First-principles data

At the PBEsol+DMFT level, Ti6O [P-31m] (-2% biaxial strain in the (11-20) plane) shows a largest local d moment surviving at long times in the paramagnet of 0.125 μ_B, a largest instantaneous d-electron local moment of 1.651 μ_B and a mass enhancement m*/m of 1.233. In experiments on unstrained BiInO3 (Pna21), the volume is 13.99 Å³/atom (diffraction). According to DFT (r2SCAN), perovskite BiInO₃ [No. 33] (+2.4% biaxial strain in the (001) plane) has a cell volume per atom of 14.4 Å³ per atom. At the N12 level, CdSiP₂ [No. 122] (+1% uniaxial strain along [100]) shows a frequency of the lowest Γ-point optical mode (negative values denote imaginary frequencies) of 70.94 1/cm. According to DFT (r2SCAN), LaPtSiN [No. 129] has a basal-plane resistivity due to electron-phonon scattering at 300 K of 39.05 micro-ohm cm, a phonon-limited resistivity along the c axis at 300 K of 34.71 micro-ohm cm, a λ of 0.407 and an electronic MFP λe (T = 300 K) of 5.809 nm. According to DFT (r2SCAN), lithium aluminum sulfide (LiAlS₂) [No. 164] has a lattice constant a of 3.478 Å, a unit cell dimension c of 6.028 Å, a crystallographic density Dx of 2.578 g/cm3 and an average nearest-neighbor distance of 2.466 Å. According to PET-OMat-S (machine-learned potential), titanium gallium carbide (Ti₂GaC) [No. 160] has a ΔEf of -0.76 eV atom⁻¹. At the rVV10 level, intermetallic VPd₇ [No. 139] (+1% uniaxial strain along [110]) shows a density of states N(E) averaged over approximately EF ± 0.2 eV of 1.038 states/eV per atom. At the DFT (r2SCAN) level, Ta₄SbAs₇ [No. 1] shows a calculated band gap of 0.00 eV. At the HSE06+D3(BJ) level, LaH₂I [No. 166] (+1.5% shear strain between [11-20] and [1-100]) (remark: without LO-TO splitting) shows a top zone-centre optical mode of 1110 1/cm. At the DFT (LDA) level, gold tin antimonide (AuSnSb₂) [No. 65] (at 2 GPa) shows an average band velocity magnitude at EF of 9.672 10⁵ m/s. At the hybrid DFT (HSE06) level, barium strontium platinum oxide (BaSrPtO₃) [No. 12] shows a hole effective mass mh* harmonically averaged over directions of 1.609 m_e. At the HSE06+BSE level, FrCsBaSrF₆ [No. 216] shows a lowest direct exciton binding energy of 1.040 eV, an optical gap (lowest bright exciton) of 6.570 eV and a RI at 589 nm (incl. excitons) of 1.553. At the DFT (r2SCAN) level, In2SnS [I-42d] (-0.75% biaxial strain in the (001) plane) shows an E(ε) − E(0) of 0.555 meV/atom and a mean in-plane stress (negative in compression) of -0.391 GPa. According to DFT (PBEsol), AgTlSnClF₅ [No. 1] has a polycrystalline transverse sound velocity of 1.033 km/s and a Debye temperature (elastic) of 126.1 K. At the GFN1-xTB (tight binding) level, Al₃BP₄ [No. 115] shows a cell volume per atom of 19.0 Å³ per atom. At the hybrid DFT (HSE06) level, niobium titanium carbide (NbTi₅C₆) [No. 164] (+3% uniaxial strain along [0001]) shows a cell volume per atom of 10.4 Å³ per atom.